Simulation summary

According to HSE06, Ba3NiO4 (space group R-3c) (+2% uniaxial strain along [0001]) has a theoretical energy gap of 3.5 eV. According to sX-LDA, Br3F (space group Cmc21) (external pressure of 4 GPa) has a theoretical energy gap of 2.1 eV. At the HSEsol level, HfPtTe4 (space group C2/m) shows a theoretical energy gap of 0.0 eV. According to LDA (VWN), Ta2RuGe2 (space group P4/mbm) (using the Hf2RuGe2 cell parameters) has a theoretical energy gap of 0.0 eV. According to revM06, SrHOF (space group P63mc) (+1.5% shear strain between [1-100] and [11-20]) has a theoretical energy gap of 8.1 eV. At the HSE06 level, MgCd6S7 (space group R3m) (+1.5% (0001) biaxial strain) shows a theoretical energy gap of 2.3 eV. According to HSE06, Li2TlGaSe4 (space group Fmm2) has a theoretical energy gap of 1.6 eV. At the r2SCAN+SOC level, La4BiTe3 (space group Cmmm) shows a theoretical energy gap of 0.0 eV. At the vdW-DF2 level, Nb7Ru (space group Im-3m) shows a theoretical energy gap of 0.0 eV. At the evGW@r2SCAN level, high quartz (SiO2) shows a theoretical energy gap of 9.7 eV. When SiO2 (P3221) is measured, the optical gap is 9.65 eV (low-loss EELS onset). At the HSE06+D3 level, In2Ga4Te5Se (space group Cm) ((010) plane strained biaxially by +3%, remaining dimensions unchanged) shows a theoretical energy gap of 1.6 eV. At the TPSS level, Cs3Tl2GaO6 (space group C2/m) ((010) plane strained biaxially by +1.5%, remaining dimensions unchanged) shows a theoretical energy gap of 1.2 eV. At the DD-RSH-CAM level, Sr3ZrTi2O9 (space group P-3m1) (using the Ba3ZrTi2O9 cell parameters) shows a theoretical energy gap of 4.6 eV. At the LDA level, Cr5Al2CN2 (space group R-3m) (spins ferromagnetic) shows a theoretical energy gap of 0.0 eV. According to PBEsol, a nanosheet of ordered PbSe0.75Te0.25 has a theoretical energy gap of 1.0 eV. At the HSE06 level, La2YCu3O6 (space group C2/m) (+1.5% (001) biaxial strain) shows a theoretical energy gap of 3.9 eV.